{"compound": "BiInTe3", "space_group": "P21/m", "system": "sheet, 2 layers", "method": "LDA", "calculated Eg^dir [eV]": 0.453}
{"compound": "orthorhombic SrHN", "space_group": "#63", "system": "(001) surface, thickness t = 10.8 Å", "method": "HISS", "calculated Eg^dir [eV]": 2.758}
{"compound": "BaSn2Te3", "space_group": "P-3m1", "system": "(10-10) surface, 15.9 Å film", "method": "HSE06", "calculated Eg^dir [eV]": 1.003}
{"compound": "rhombohedral InNbO3", "space_group": "#148", "system": "atomically thin sheet, 2 ML", "method": "r2SCAN+rVV10", "calculated Eg^dir [eV]": 1.328}
{"compound": "hexagonal BaPtTe", "space_group": "#194", "system": "(11-20) surface, thickness t = 4.6 Å", "method": "HSE06", "calculated Eg^dir [eV]": 0.670}
{"compound": "trigonal PbCdSnS3", "space_group": "#156", "system": "(11-20) surface, thickness t = 6.0 Å", "method": "sX-LDA", "calculated Eg^dir [eV]": 0.801}
{"compound": "orthorhombic Ca2MgPAs", "space_group": "#36", "system": "(100) surface, thickness t = 8.4 Å", "method": "HISS", "calculated Eg^dir [eV]": 1.389}
{"compound": "ScBiO3", "space_group": "P21/c", "system": "(001) surface, 11.3 Å film", "method": "r2SCAN+rVV10", "calculated Eg^dir [eV]": 3.400}
{"compound": "orthorhombic Cs2Sb", "space_group": "#62", "system": "(100) surface, thickness t = 16.0 Å", "method": "r2SCAN+D3(BJ)-ATM", "calculated Eg^dir [eV]": 0.237}
{"compound": "rhombohedral CaMgSbI", "space_group": "#166", "system": "atomically thin sheet, 1L", "method": "LDA", "calculated Eg^dir [eV]": 1.983}
{"compound": "rhombohedral cesium hexafluoroaurate", "space_group": "#148", "system": "(11-20) surface, thickness t = 11.9 Å", "method": "optB88-vdW", "calculated Eg^dir [eV]": 2.181}
{"compound": "monoclinic HfSn2S4Se2", "space_group": "#12", "system": "atomically thin sheet, 2 ML", "method": "HSE06+D3(BJ)", "calculated Eg^dir [eV]": 1.587, "harmonic mean of the directional hole effective masses [m_0]": 0.256}
{"compound": "trigonal SrNiTeO6", "space_group": "#149", "system": "(11-20) surface, thickness t = 7.5 Å", "method": "HSE06", "remark": "doubtful: the cells may be in different spin or electronic states, so their differences needn't come from the stated change", "calculated Eg^dir [eV]": 2.057}
{"compound": "rhombohedral SrTl2O2", "space_group": "#166", "system": "atomically thin sheet, 1L", "method": "HISS", "calculated Eg^dir [eV]": 3.323}
{"compound": "tetragonal BeCd2SeTe2", "space_group": "#119", "system": "(100) surface, thickness t = 4.2 Å", "method": "HSE06", "calculated Eg^dir [eV]": 2.492}
{"compound": "rhombohedral CdIn4P4Se", "space_group": "#160", "system": "(11-20) surface, thickness t = 6.3 Å", "method": "HSE06", "calculated Eg^dir [eV]": 1.498}
{"compound": "monoclinic Ga3Al2P4Sb", "space_group": "#8", "system": "(010) surface, thickness t = 7.9 Å", "method": "r2SCAN", "remark": "doubtful: the cell isn't fully relaxed", "calculated Eg^dir [eV]": 1.595}
{"compound": "tetragonal Mg2STe", "space_group": "#122", "method": "MS1", "calculated Eg^dir [eV]": 3.263}
{"compound": "TaMoReSe6", "space_group": "Cm", "system": "sheet, 1 layer", "method": "HSE06+D3", "calculated Eg^dir [eV]": 1.554}
{"compound": "monoclinic lanthanum scandate", "space_group": "#11", "system": "(001) surface, thickness t = 6.4 Å", "experimental value": "bulk LaScO3 (Pnma): band gap = 6.0 eV (onset of optical conductivity)", "method": "HISS+SOC", "calculated Eg^dir [eV]": 5.247}
{"compound": "Li2WO4-IV", "space_group": "C2/c", "system": "(001) surface, 12.5 Å film", "method": "HSE06", "calculated Eg^dir [eV]": 5.502}
{"compound": "tetragonal VMoTaO6", "space_group": "#113", "system": "(101) surface, thickness t = 8.3 Å", "method": "HSE12", "calculated Eg^dir [eV]": 1.246}
{"compound": "Sn2SSe3", "space_group": "Cm", "system": "sheet, 2 layers", "method": "HISS", "calculated Eg^dir [eV]": 1.859}
{"compound": "dehydroxylated pyrophyllite (Al2Si4O11)", "space_group": "P-1", "system": "sheet, 2 layers", "method": "HSE06+D3", "calculated Eg^dir [eV]": 6.221}
{"compound": "orthorhombic TaO2I", "space_group": "#63", "system": "atomically thin sheet, 2 ML", "method": "HSE06+D3", "calculated Eg^dir [eV]": 1.904}
{"compound": "monoclinic SnGeSe2", "space_group": "#14", "system": "atomically thin sheet, 1L", "method": "HISS", "calculated Eg^dir [eV]": 2.158, "harmonic mean of the directional hole effective masses [m_0]": 0.230}
{"compound": "rhombohedral CaLaPTe", "space_group": "#160", "system": "(11-20) surface, thickness t = 10.8 Å", "method": "r2SCAN", "calculated Eg^dir [eV]": 0.981}
{"compound": "monoclinic CsAuSe3", "space_group": "#15", "system": "(010) surface, thickness t = 13.1 Å", "method": "PBEsol", "calculated Eg^dir [eV]": 1.222}
{"compound": "trigonal Ga2AlAs3", "space_group": "#157", "method": "GAM", "calculated Eg^dir [eV]": 0.877}
{"compound": "monoclinic Mg2Zn2Se3Te", "space_group": "#8", "system": "(010) surface, thickness t = 4.2 Å", "method": "MS1", "calculated Eg^dir [eV]": 3.195}
{"compound": "orthorhombic Al3PAsSb", "space_group": "#20", "method": "HSE06", "calculated Eg^dir [eV]": 1.845}
{"compound": "tetragonal CaCuAs", "space_group": "#109", "system": "(110) surface, thickness t = 5.8 Å", "method": "HSEsol+SOC", "calculated Eg^dir [eV]": 1.133}